Task: estimate the r2SCAN result for Mg4Te3Se (space group P-43m).
Answer: density 3.663 g/cm³, mean distance to the nearest neighbour 2.679 Å, lattice constant a 6.328 Å and mean distance from the Mg site to its 4 nearest neighbours 2.742 Å

Q: What does MACE-MPA-0 (machine-learned potential) give for orthorhombic CoTe₂Zn (space group Pmmm, orthorhombic)?
A: The bulk modulus is 60 GPa.

Q: What does vdW-DF give for PbZrO3 (space group Amm2)?
A: The mean electron mass is 0.37 electron masses.

Task: estimate the PBE result for trigonal NbV₂ (space group P3̄m1, trigonal) (with the lattice vectors of Ti₂Nb).
Answer: mean distance to the nearest neighbour 2.798 Å and mean distance from the V site to its 12 nearest neighbours 2.873 Å

Q: What does PBE give for CoPtAl2 (space group P4/mmm) (-1% biaxial strain in the (001) plane)?
A: The volume is 13.2 Å³ per atom.

Q: What does LDA give for In2O (space group Pn-3m)?
A: The volume is 21.0 Å³ per atom.

Task: estimate the PBE result for Ti4Nb4Si5Ge3 (space group Pm) (+0.75% uniaxial strain along [100]).
Answer: density of states within about 0.4 eV of the Fermi level 0.548 states/eV per atom

Task: estimate the PBE+D4 result for K2Li2AsBr (space group R3m) (at 2 GPa).
Answer: volume 29.6 Å³ per atom

Experimentally, GaSb (F-43m) has a Knoop hardness of 450 kgf/mm² (25 g load, orientation-dependent), a longitudinal speed of sound of 4.3 km/s, a transverse speed of sound of 2.52 km/s and a Debye temperature of 266 K (referred to 0 K).
Task: estimate the PBE result for GaSb (gallium(III) antimonide).
Answer: Vickers hardness (empirical estimate) 4.304 GPa, longitudinal speed of sound in a polycrystal 3.978 km/s, transverse speed of sound in a polycrystal 2.317 km/s and elastic Debye temperature 246.4 K

Task: estimate the PET-OMat-S (machine-learned potential) result for cubic CdMoTa₂ (space group Fm3̄m, cubic).
Answer: volume 18.0 Å³ per atom

Task: estimate the PET-OMat-S (machine-learned potential) result for MnPtPdNi (space group Pmmm) (remark: without LO-TO splitting).
Answer: top optical phonon 233 cm⁻¹

Task: estimate the PET-MAD-S 1.6 (machine-learned potential) result for In2GaP2As (space group P3m1).
Answer: elastic constant C44 28.83 GPa, Poisson's ratio (Hill average) 0.280, Vickers hardness (empirical estimate) 4.956 GPa, longitudinal speed of sound in a polycrystal 4.696 km/s, transverse speed of sound in a polycrystal 2.596 km/s and elastic Debye temperature 295.3 K

Experimentally, GaN (P63mc) has a volume of 11.52 Å³/atom (diffraction).
Q: What does PBEsol give for GaN (gallium mononitride)?
A: The volume is 11.8 Å³ per atom.

Task: estimate the PBEsol result for monoclinic MgTe₃Zn₂ (space group Cm, monoclinic) (ε_[100] = +1%, uniaxial) (remark: without LO-TO splitting).
Answer: top optical phonon 283 cm⁻¹

Task: estimate the GLLB-SC result for 2H-tungsten(IV) selenide.
Answer: mean electron mass 0.46 electron masses

Task: estimate the PET-OMat-S (machine-learned potential) result for Ba2LaTaO6 (space group R-3).
Answer: volume 16.6 Å³ per atom

Q: What does LDA (VWN) give for LuSmIn2 (space group Fm-3m) (remark: not the ground state)?
A: The density of states within about 0.2 eV of the Fermi level is 2.945 states/eV per atom, the mean Fermi velocity is 1.109 10⁵ m/s, the spin polarisation near the Fermi level is 78.13 % and the largest spin moment on one atom is 5.669 μB.

Task: estimate the PBEsol result for rhombohedral C₅Si₄Ti (space group R3m, rhombohedral) ((0001) in-plane biaxial strain of +2%, no out-of-plane cell relaxation).
Answer: mean electron mass 0.89 electron masses

Q: What does PBE give for trigonal Sb₂SiZn (space group P3m1, trigonal)?
A: The volume is 29.1 Å³ per atom.

Q: What does SevenNet-l3i5 (machine-learned potential) give for orthorhombic O₈TaTi₃ (space group Immm, orthorhombic)?
A: The lowest optical phonon at the zone centre (negative if imaginary) is 79.58 cm⁻¹.

Task: estimate the LDA result for Li2MnSnS4 (space group I-42m).
Answer: volume 20.5 Å³ per atom

Task: estimate the MACE-MPA-0 (machine-learned potential) result for trigonal Ge₄SiSn (space group P3m1, trigonal) (under biaxial strain of -1.5% in the (112̄0) plane).
Answer: volume 24.2 Å³ per atom

Task: estimate the PBE result for rhombohedral AgCrSeTe (space group R3m, rhombohedral) (under biaxial strain of +1.5% in the (0001) plane).
Answer: net moment 0.75 μB per atom

Q: What does GLLB-SC give for monoclinic NbO₅Ta (space group P2/m, monoclinic) (under biaxial strain of +2.25% in the (001) plane)?
A: The mean electron mass is 1.59 electron masses.